Formula; Symmetry; Case; observed; Method; Remark; Result
Mg1 Se1 Te1 Zn1; R3m; -; -; r²SCAN+rVV10; -; K0 49 GPa
chalcopyrite ZnSiAs2; I-42d; -; -; HSE06 with spin-orbit coupling, on the junction's k-mesh; -; theoretical band gap of the junction material with spin-orbit coupling 1.70 eV
Ni4 Si4 Zr3; Immm; -; -; r2SCAN meta-GGA; -; average volume per atom 14.6 Å^3/atom
B4 Y1 Zr1; P6/mmm; -; -; r²SCAN, for the best-conducting or the mean polarisation; above a zero of ε1 at 1.35 eV that is too damped to count; lowest plasmon resonance energy (max-conductivity or avg. polarization) 19.50 eV
B1 K1 O2; R-3c; -; volume = 14.37 Å³/atom (diffraction); r2SCAN meta-GGA; -; average volume per atom 14.2 Å^3/atom
Bi3 O7 Ta1; P-1; -; -; a fit to the RPA's screening (on r²SCAN's bands); -; screening parameter μ 1.30 Å⁻¹
C4 F6 Hg1; P-1; (001) facet; -; r²SCAN+rVV10; -; surface formation energy 0.11 J/m2
PrTc4Si2; Cmmm; -; -; r2SCAN meta-GGA; -; average volume per atom 16.9 Å^3/atom
Co1 Fe4 V1; P3m1; double counting: fixed, bands: r2scan, kelvin: 600; -; r²SCAN+DMFT at 600 K with a fixed double counting, paramagnetic, with an assumed rate for phonons; -; "electrical resistivity at 600 K from dynamical mean-field theory 73 micro-ohm cm; Seebeck coefficient S of the paramagnetic phase at T = 600 K from DMFT 14 μV/K"
Ti3SnC2 MAX phase; P63/mmc; -; -; r2SCAN meta-GGA; -; "ratio of the two largest principal plasma energies (smaller/larger) 1; integrated solar absorptance A_sol of an optically flat surface 47 %; visible light transmittance of a film 10 nm thick 25 %; quasi-static Q_LSPR (−ε1/ε2) at 633 nm 0.00; reflectance R at λ = 633 nm 47 %; ΔR between polarizations at 633 nm 0 points"
Si1 Te1; R3m; temperature: 300; -; r²SCAN+rVV10; without scattering by electrons; "max. principal κL (300 K, BTE, r2SCAN) 7.09 W m-1 K-1; lattice contribution to the thermal conductivity at room temperature (directional average, single isotope per element, r2SCAN + BTE) 6.59 W m-1 K-1; BTE-calculated LTC along the a axis at room temperature using r2SCAN 7.09 W m-1 K-1; b-axis lattice thermal conductivity at room temperature from the Boltzmann transport equation with r2SCAN 7.09 W m-1 K-1; r2SCAN BTE lattice thermal conductivity along c at room temperature 5.16 W m-1 K-1"
Ba1 Cl1 S1; Immm; -; -; r²SCAN+rVV10; -; formation energy -2.33 eV per atom
ε-Ag2V4O11; C2/m; -; -; HSE06 hybrid DFT; -; theoretical smallest direct band-gap energy Eg,dir 2.01 eV
TiV2C2; R-3m; (0001) surface; -; r2SCAN meta-GGA; -; work function Φ 4.65 eV
Ga1 O4 V1; Cmcm; element: Ga; -; r²SCAN, harmonic; -; r2SCAN rms vibrational amplitude of Ga per Cartesian direction at 298 K 0.068 Å
Ho4 Mg1 S7; Cm; -; -; the Bethe-Salpeter equation for an X-ray absorption spectrum (on r²SCAN's bands); at one of S's 7 sites; S K-edge XANES first-peak cross section (BSE) 0.18 Mb
As2 Na1 Tc3; P6/mmm; -; -; r2SCAN meta-GGA; -; formation energy 0.14 eV per atom
Pr3 Pt3 Sb4; I-43d; -; -; r²SCAN, for the best-conducting or the mean polarisation; above a zero of ε1 at 1.18 eV that is too damped to count; lowest plasmon resonance energy (max-conductivity or avg. polarization) 14.07 eV
Dy2 In1 Pd2; P4/mbm; -; -; r2SCAN meta-GGA; -; K0 95 GPa
ScHf3Co8; R3m; (01-12) surface; -; r2SCAN meta-GGA; -; surface formation energy 2.56 J/m2
ordered Cd0.75Zn0.25S; Pmn21; -; -; HSE06 hybrid DFT; -; theoretical smallest direct band-gap energy Eg,dir 2.44 eV
P4 Si1 Sn1 Zn2; I-4; -; -; r2SCAN meta-GGA; -; formation energy -0.33 eV per atom
ordered Hg0.2Zn0.8Se; R3m; -; -; perturbation theory (r²SCAN); -; ε∞ (AMSET input) 7.3
SrIn2; P63/mmc; -; -; optB86b-vdW; -; formation energy -0.51 eV per atom
B2 Ge1 Mn5; I4/mcm; -; -; r2SCAN meta-GGA; -; net magnetic moment μ 1.33 μB per atom
O4 Ti1 V2; Fd-3m; -; -; r2SCAN meta-GGA; -; net magnetic moment μ 0.00 μB per atom
Be1 O3 Sr2; Cmce; -; -; r2SCAN meta-GGA; -; "BTE-calculated LTC along the a axis at room temperature using r2SCAN 4.14 W m-1 K-1; b-axis lattice thermal conductivity at room temperature from the Boltzmann transport equation with r2SCAN 2.88 W m-1 K-1; r2SCAN BTE lattice thermal conductivity along c at room temperature 3.50 W m-1 K-1; phonon MFP at 50% of cumulative κL at room temperature from the Boltzmann transport equation with r2SCAN 22.4 nm; lattice contribution to the thermal conductivity at room temperature (directional average, single isotope per element, r2SCAN + BTE) 3.51 W m-1 K-1; four-phonon scattering fraction for heat-carrying modes at room temperature from the Boltzmann transport equation with r2SCAN 8.0 %"
Ba1 Lu2 Te4; Pnma; -; -; r²SCAN with the gap of HSE06, with independent particles; -; "largest principal static electronic refractive index n(0) 2.76; Wemple–DiDomenico oscillator energy 4.5 eV"
Bi3 Se2 Te2; C2/m; (001) facet; -; r²SCAN+rVV10; -; work function Φ 4.06 eV
Tm3CoSi2; Pnma; -; -; r2SCAN meta-GGA; 4f moments left out; net magnetic moment μ 0.03 μB per atom
Hf7 Rh3; P4/mmm; -; -; r2SCAN meta-GGA; -; theoretical Eg 0.00 eV
Bi3 In1 Se6; R3m; -; -; r²SCAN+rVV10; -; "phonon MFP at 50% of cumulative κL at room temperature from the Boltzmann transport equation with r2SCAN 15.5 nm; lattice contribution to the thermal conductivity at room temperature (directional average, single isotope per element, r2SCAN + BTE) 1.01 W m-1 K-1; four-phonon scattering fraction for heat-carrying modes at room temperature from the Boltzmann transport equation with r2SCAN 10.5 %; max. principal κL (300 K, BTE, r2SCAN) 1.29 W m-1 K-1"